DFT-PBEsol run on ordered Mg0.5Cd0.5Te (Amm2), +1% uniaxial strain along [010] finished: volume per atom = 34 Å³/atom
vdW-DF-cx run on LiFeI4 (P2/m), spins alternating (100) planes (remark: doubtful: a label or description may not fit the structure that was computed) finished: calculated band gap = 0.0 eV
DFT-r2SCAN run on MnFeSn (Pnma) finished: total magnetic moment per atom = 2.1 μ_B/atom
DFT-r2SCAN run on K4NiP2 (R-3m), on the lattice of K4PtP2 finished: maximum atom-resolved spin moment = 1.018 μB
rVV10 run on Mo3Ru4Co (Cmm2) finished: volume per atom = 15 Å³/atom
vdW-DF2 run on MnRh2Al (P4/mmm) finished: total magnetic moment per atom = 1.0 μ_B/atom
HSE06+D3 run on InGaO3 (Cmc2_1) finished: volume per atom = 13 Å³/atom; vs observed: InGaO3 (P63/mmc): volume 11.42 Å³/atom (diffraction)
DFT-HSE06 run on La4Bi3Te (P2/c), +0.5% biaxial strain in the (100) plane finished: calculated band gap = 0.0 eV
r²SCAN+D3(BJ) run on ZrTiSe2Te2 (P3m1), at 1.5 GPa finished: near-Fermi-level density of states (DOS, window half-width ≈ 0.2 eV) = 0.274 states/eV per atom
SevenNet-0 (machine-learned potential) run on Gd3O2F4 (I4/mmm) finished: lowest optical phonon frequency at Γ (imaginary shown as negative) = -35.85 cm-1
DFT-PBEsol run on TaMoC2 (P-6m2) finished: volume per atom = 11 Å³/atom
PBEsol+DMFT run on TaCr2B4 (Immm) finished: largest lasting magnetic moment of any d shell in the paramagnetic regime = 0.543 μB, highest instantaneous on-site magnetic moment of the d electrons = 1.984 μB, quasiparticle mass renormalization = 1.450
DFT-PBEsol run on PtIn2SnO6 (R3) finished: volume per atom = 13 Å³/atom
r²SCAN+rVV10 run on Mo3Rh4Co (Cmm2) finished: ΔEf = 0.0 eV/atom
HSE06+D3 run on CCl3F3Si (C2/m) finished: calculated direct band gap = 7.929 eV, reciprocal of the direction-averaged inverse hole effective mass = 2.952 m_0
DFT-PBEsol run on CoNiCu4Al4 (Cm), +0.5% uniaxial strain along [001] finished: near-Fermi-level density of states (DOS, window half-width ≈ 0.2 eV) = 0.536 states/eV per atom, elastic strain energy = 0.106 meV/atom, uniaxial stress σ (positive in tension) = 0.666 GPa